DFT results

Calculations on Sr2TiSnO6 (strontium titanium tin oxide) (Fm-3m, #225) with DFT (PBE) yield a calculated Eg of 3.2 eV.
Calculations on HfSiO4 (Cmmm) (-3% biaxial strain in the (001) plane) with optB88-vdW yield a lowest ω_opt(Γ) (< 0 if imaginary) of 132.2 cm^-1.
Calculations on nickel oxide (P4/nmm, #129) with rev-vdW-DF2 yield a ρ of 5.959 g/cm^3, a ⟨dNN⟩ of 1.901 Å, a lattice constant a of 3.717 Å, a c of 3.014 Å and a mean Ni-site bond distance (CN = 4) of 1.901 Å. Measurements on NiO (Fm-3m) find a density of 6.67 g/cm³ (slightly nickel-deficient).
Calculations on HfTa2Nb3C6 (hafnium tantalum niobium carbide) (Cm, #8) ((100) plane strained biaxially by +1.5%) with DFT (PBEsol) yield a maximum distance from Ta to its first-shell neighbors of 2.255 Å and a lattice strain perpendicular to the (100) planes of -1.044 %.
With revTPSS, we obtain for PdCr2RuP4 (palladium chromium ruthenium phosphide) (P-3m1, #164) a calculated Eg of 0.0 eV.
Calculations on cubic barium titanate (Pm-3m, #221) with DFT (PBE) yield an atomic volume of 13 A^3/atom. As measured, it has a volume of 12.86 Å³/atom (diffraction).
With GFN1-xTB (tight binding), we obtain for α-Ga4GeO8 (C2/m) (+1% biaxial strain in the (010) plane) an atomic volume of 12 A^3/atom. Experimentally, unstrained Ga4GeO8 (C2/m) has a volume of 10.84 Å³/atom (diffraction).
Calculations on PtPd4RuSi3 (platinum palladium ruthenium silicide) (Pm, #6) with WC yield a near-Fermi-level density of states (DOS, window half-width ≈ 0.2 eV) of 0.392 states/eV per atom.
With LAK, we obtain for La3Co2 (R-3) (remark: doubtful: it includes the strain energy of another functional's geometry) a formation energy of 0.3 eV per atom.
Calculations on Ir2PdNiGe4 (iridium palladium nickel germanide) (Pm, #6) with vdW-DF-cx yield a near-Fermi-level density of states (DOS, window half-width ≈ 0.2 eV) of 0.249 states/eV per atom.
With SevenNet-l3i5+D3(BJ) (machine-learned potential), we obtain for Li3AgBr4 (lithium silver bromide) (R-3m, #166) an atomic volume of 21 A^3/atom.
With DFT (PBE), we obtain for intermetallic NiRhCuAl (F-43m, #216) a formation energy of -0.4 eV per atom.
With PBE+D3(BJ), we obtain for WHf2ZrS5Se3 (Pm) a formation energy of -1.1 eV per atom.
Calculations on TiRuO4 (titanium ruthenium oxide) (P2_1/c, #14) (external pressure of 2.5 GPa) with BLYP yield a near-Fermi-level density of states (DOS, window half-width ≈ 0.4 eV) of 0.648 states/eV per atom, a spin polarization near EF of -7.38 % and a highest spin moment of any atom of 0.170 μB.
Calculations on hexagonal delafossite ScCuO2 with rigid-ion Morse (force field) yield a lowest ω_opt(Γ) (< 0 if imaginary) of -40.96 cm^-1.
Calculations on TaNbN2 (tantalum niobium nitride) (P3m1, #156) with r2SCAN meta-GGA yield a lattice constant a of 2.962 Å, a c of 16.82 Å, a ρ of 11.77 g/cm^3 and a ⟨dNN⟩ of 2.207 Å.
Calculations on berthierite (FeSb2S4) (Pnma, #62) (external pressure of 2 GPa) with r2SCAN meta-GGA yield a calculated minimum direct energy gap of 0.963 eV.
With DFT-LDA, we obtain for Li2SbTaO6 (R3, #146) a calculated minimum direct energy gap of 2.919 eV.
With SevenNet-l3i5+D3(BJ) (machine-learned potential), we obtain for phosphorus tribromide (P6_3, #173) a second-order elastic constant C44 of 4.74 GPa and a νH of 0.279.
With HSE06@PBE, we obtain for Cs2NaAuCl6 (I4/mmm) (+2.4% biaxial strain in the (110) plane, other dimensions held) a calculated minimum direct energy gap of 2.341 eV.
With DFT (PBE), we obtain for NaLi3C2O6 (C2/m) (at 4 GPa) (remark: doubtful) a conduction-band effective mass of 0.88 m0.
With HSE06@PBE, we obtain for InGa3N4 (indium gallium nitride) (P-4m2, #115) ((001) plane strained biaxially by +1.2%) a calculated Eg of 2.0 eV. Experiment gives In0.25Ga0.75N (alloy, wurtzite, P63mc) a band gap of 2.71 eV (film, spectroscopic ellipsometry).
With DFT-LDA, we obtain for Hf2TiS6 (hafnium titanium sulfide) (C2/m, #12) ((001) plane strained biaxially by +2%) an atomic volume of 20 A^3/atom.
With DFT (PBEsol), we obtain for CoIr3Ni2Si3 (cobalt iridium nickel silicide) (P3m1, #156) a magnetization M of 0.1 Bohr magnetons per atom.
Calculations on PbZnSe2 (R-3m) with DFT (PBE) yield a formation energy of -0.4 eV per atom.
With PBE+D3(BJ), we obtain for 2H-tin disulfide a lowest ω_opt(Γ) (< 0 if imaginary) of 201.3 cm^-1, an average high-frequency dielectric constant of 8.115 and a long-wavelength index of refraction (isotropic average) of 2.849. Measurements on SnS2 (P-3m1) find an electronic permittivity of 5.7 (along c) and a refractive index of 2.85 (in the basal plane).
With AM05, we obtain for a 2D slab of ferrous chloride a magnetization M of 1.3 Bohr magnetons per atom.
With WC, we obtain for Mn6RuPtO2 (manganese ruthenium platinum oxide) (P4/mmm, #123) a near-Fermi-level density of states (DOS, window half-width ≈ 0.2 eV) of 0.902 states/eV per atom, a spin polarization near EF of 22.54 % and a highest spin moment of any atom of 2.845 μB.
With r²SCAN+D3(BJ), we obtain for ruthenium tetroxide (C2/c, #15) (external pressure of 4 GPa) a calculated Eg of 2.3 eV.
With r2SCAN meta-GGA, we obtain for Ru3Ni5Ge2Si2 (P3m1) a near-Fermi-level density of states (DOS, window half-width ≈ 0.4 eV) of 0.604 states/eV per atom.
With DFT-LDA, we obtain for Nb4AsP3 (C2, #5) (under uniaxial strain of +3% in the [010] direction) (remark: doubtful) a near-Fermi-level density of states (DOS, window half-width ≈ 0.2 eV) of 0.152 states/eV per atom.
With DFT (PBE), we obtain for intermetallic Ca2AgSn (Amm2, #38) an atomic volume of 29 A^3/atom.